Calculated properties

Compound, Space group, Functional, Result, lab value
Ca₃TeSeS, Imm2, HSEsol, computed direct gap Eg^dir 2.81 eV; computed Eg (with SOC) 2.20 eV; density ρ 3.76 g cm⁻³; E_hull (compound itself excluded from the hull) 46 meV atom⁻¹, -
Ba₃TiO₅, P4/ncc, r²SCAN+U, computed direct gap Eg^dir 3.38 eV, -
BaAu₂SnSe₄, P422, HSE06, computed direct gap Eg^dir 1.44 eV; computed Eg (with SOC) 1.23 eV, -
CaO₃, Aea2, HSE06, computed direct gap Eg^dir 4.67 eV, -
Sn₃Sb₂O₈F₂, P2₁/c, HSE06+D3, computed direct gap Eg^dir 2.62 eV; density ρ 6.47 g cm⁻³, -
Ag₃Ga₃W₂O₁₂, Ia3̄d, r2SCAN, computed direct gap Eg^dir 1.76 eV, -
ordered CsGa₀.₅Al₀.₅Se₂, C2/c, HSE06, computed direct gap Eg^dir 3.11 eV; computed Eg (with SOC) 3.08 eV, -
BeSiN2, Pca21, HSE06, computed direct gap Eg^dir 5.76 eV, -
Na3CuNb4O12, P-1, HSE06, computed direct gap Eg^dir 2.92 eV, -
Ca₃Mg₅F₁₆, P2/c, HSE06, computed direct gap Eg^dir 9.35 eV, -
Zn₄AsS₂Br, I4̄, HSE06, computed direct gap Eg^dir 2.64 eV; computed Eg (with SOC) 2.57 eV, -
Cu₂CdSiSe₄, P4̄2m, HSE06, computed direct gap Eg^dir 1.46 eV, -
(H3O)PbFe5(HSO4)6(SO4)6, P1, r²SCAN+U, computed direct gap Eg^dir 2.08 eV, -
rhombohedral yttrium oxide fluoride, R3̄m, HSE06, computed direct gap Eg^dir 6.64 eV; computed Eg (with SOC) 6.64 eV, band gap = 7.2 eV (powder)
Gd₈Si₈O₂₇, P1, HSE06, computed direct gap Eg^dir 5.54 eV; computed Eg (with SOC) 5.33 eV, -
AgVO₂(OH)₂, C2/c, HSE06, computed direct gap Eg^dir 3.32 eV, -
LiBiO₂(OH)₂, Pm, HSE06, computed direct gap Eg^dir 2.64 eV, -
Li₄CaMg₂Ge₂N₆, P1̄, HSE06, computed direct gap Eg^dir 3.48 eV; computed Eg (with SOC) 3.48 eV, -
Ag₂HgGeS₄, I4̄2m, HSE06, computed direct gap Eg^dir 1.22 eV; computed Eg (with SOC) 1.21 eV, -
BiGeTe₃, C2/m, r²SCAN+rVV10, computed direct gap Eg^dir 0.73 eV, -
Be₃SiPS₂Cl₃, I2₁2₁2₁, HSE06, computed direct gap Eg^dir 3.94 eV, -
BaLu₂Hf₄S₁₂, C2/m, r²SCANh, computed direct gap Eg^dir 3.03 eV; density ρ 5.32 g cm⁻³; E_hull (compound itself excluded from the hull) 6 meV atom⁻¹, -
Ba₆Hf₃S₁₃, P2, HSE06, computed direct gap Eg^dir 1.05 eV, -
SrLaO₂(O₂), Cm, HSE06, computed direct gap Eg^dir 2.08 eV; computed Eg (with SOC) 1.76 eV, -